Computed values

## SiC [P6̄m2]
r2SCAN+rVV10 results
remark: without LO-TO splitting
highest Γ-point phonon frequency: 1025 cm⁻¹
experiment: SiC (3C (zinc blende), F-43m): highest zone-centre phonon 797.5 cm⁻¹ (292 K, FTIR reflectance)

## In6N5P [P3m1]
PET-MAD-S 1.6 (machine-learned potential) results
remark: without LO-TO splitting
highest Γ-point phonon frequency: 576 cm⁻¹

## ordered Ge₂.₅Si₀.₅N₄ [I4̄]
MACE-MPA-0+D3(BJ) (machine-learned potential) results
remark: without LO-TO splitting
highest Γ-point phonon frequency: 855 cm⁻¹

## rutile-type ZrO2 [P42/mnm], -2.25% biaxial strain in the (001) plane
GGA-PBEsol results
remark: without LO-TO splitting
highest Γ-point phonon frequency: 808 cm⁻¹
experiment: unstrained ZrO2 (monoclinic, P21/c): highest zone-centre phonon 757 cm⁻¹ (highest Raman-active mode, Raman spectroscopy)